First-principles data

Formula & Space group & Case & expt. & Theory & Remark & Result \\
\hline
Nb$_2$BO & R-3m & - & - & DFT-PBE & - & formation energy from the elements -1.17 eV/atom \\
AgZn3 & P-6m2 & +2.4% biaxial strain in the (0001) plane & - & LDA (VWN) & doubtful & near-Fermi-level density of states (DOS, window half-width ≈ 0.2 eV) 0.241 states/eV per atom; average electron speed at the Fermi level 11.23 10⁵ m/s \\
ordered FeTe$_{0.5}$Se$_{0.5}$ & R-3m & - & - & PET-OMat-S (machine-learned potential) & - & formation energy from the elements 0.17 eV/atom \\
CeNi$_4$Sn & Cmmm & - & - & rSCAN & doubtful: it includes the strain energy of another functional's geometry & formation energy from the elements -0.34 eV/atom \\
In3Na5O4 & I4/mmm & - & - & DFT-PBEsol & - & formation energy from the elements -0.94 eV/atom \\
TiO$_2$-II & Pbcn & biaxial ε$_∥$ = -2.4%, (010) plane & unstrained TiO2 (P42/mnm): volume = 10.40 Å³/atom (diffraction) & DFT-PBEsol & - & mean atomic volume 9.9 Å³ per atom \\
Ti & P6/mmm & - & - & PBE+rVV10L & - & near-Fermi-level density of states (DOS, window half-width ≈ 0.2 eV) 0.978 states/eV per atom; ΔE vs. BCC -115.5 meV per atom \\
Si$_6$Ge$_5$Sn & P3m1 & - & - & PET-OMat-S (machine-learned potential) & without LO-TO splitting & top zone-centre optical mode 460 1/cm \\
InGa$_2$AsSb$_2$ & P3m1 & sheared by +1.5% between the [0001] and [1-100] axes & - & DFT (LDA) & - & near-Fermi-level density of states (DOS, window half-width ≈ 0.2 eV) 0.077 states/eV per atom; strain energy 0.530 meV per atom; shear stress 0.405 GPa \\
HfV$_3$O$_8$ & C2/m & - & - & DFT (LDA) & - & near-Fermi-level density of states (DOS, window half-width ≈ 0.4 eV) 0.581 states/eV per atom; spin polarization ratio near the Fermi energy 78.53 %; largest local spin magnetic moment μ$_{spin}$ 0.897 Bohr magnetons \\
Al$_3$GaP$_2$As$_2$ & Fmm2 & same cell size and shape as Al$_3$InP$_2$As$_2$ & - & DFT-PBE & - & calculated E$_g$^dir 1.393 eV \\
Hf$_3$S$_5$Se & - & ultrathin sheet & - & DFT-PBEsol & - & lowest zone-centre optic mode frequency (negative when imaginary) 51.63 1/cm \\
HfSSe & - & ultrathin sheet, uniaxial ε = +3.2% along the shortest lattice translation & - & DFT (r2SCAN) & doubtful & E$_{vac}$ − E$_{VBM}$ 5.96 eV \\
YLuP$_4$C$_4$ & P4/m & - & - & DFT (r2SCAN) & - & ρ$_{calc}$ 4.653 g/cm^3; average nearest-neighbor distance 1.918 angstrom; lattice parameter along the a axis 6.655 angstrom; cell parameter along the c axis 3.511 angstrom; mean distance d$_{avg}$ of the 3 nearest atoms from the P site 2.117 angstrom \\
β-CuBr & - & - & - & DFT-PBE & - & lowest zone-centre optic mode frequency (negative when imaginary) 36.57 1/cm \\
CuRu$_3$ & R-3m & - & - & SevenNet-l3i5 (machine-learned potential) & without LO-TO splitting & top zone-centre optical mode 256 1/cm \\
Pb$_2$ZrTiO$_6$ & P4mm & biaxial ε$_∥$ = +2.4%, (110) plane & - & DFT-PBEsol & - & hole effective mass (harmonic mean over directions) 0.539 mₑ; strain energy 8.885 meV per atom; avg. in-plane stress (+ = tension) 4.510 GPa \\
VReSe$_4$ & P-6m2 & at a pressure of 3 GPa & - & rev-vdW-DF2 & - & net magnetization 0.00 μ_B/atom \\
zinc-blende InP & F-43m & +1.2% biaxial strain in the (001) plane & unstrained InP (zinc blende, F-43m): highest zone-centre phonon = 302 cm⁻¹ (confocal micro-Raman) & GFN1-xTB (tight binding) & without LO-TO splitting & top zone-centre optical mode 328 1/cm \\
Ca$_2$RuO$_4$ & Cmce & ε_[010] = +1.5%, uniaxial & unstrained Ca2RuO4 (Pbca): volume = 12.69 Å³/atom (diffraction) & DFT-PBEsol & - & mean atomic volume 12.2 Å³ per atom \\
ordered Hf$_{0.25}$Ti$_{0.75}$O$_2$ & Cmmm & biaxial ε$_∥$ = +3%, (100) plane & - & GLLB-SC & - & hole effective mass (harmonic mean over directions) 2.509 mₑ \\
Ir$_5$Ni$_3$Ge$_4$ & Pmm2 & at a pressure of 6 GPa & - & DFT (r2SCAN) & - & near-Fermi-level density of states (DOS, window half-width ≈ 0.4 eV) 0.533 states/eV per atom \\
CaSn & Cmcm & - & - & DFT-PBEsol & doubtful & average electron speed at the Fermi level 3.869 10⁵ m/s \\
ThCr2Si2-type SrCo$_2$P$_2$ & I4/mmm & - & - & DFT-PBE & - & bulk resistivity × MFP, directional mean 12.80 10⁻¹⁶ Ω m²; basal-plane ρλ 10.43 10⁻¹⁶ Ω m²; ρ$_0$ × λ (∥ c) 23.47 10⁻¹⁶ Ω m² \\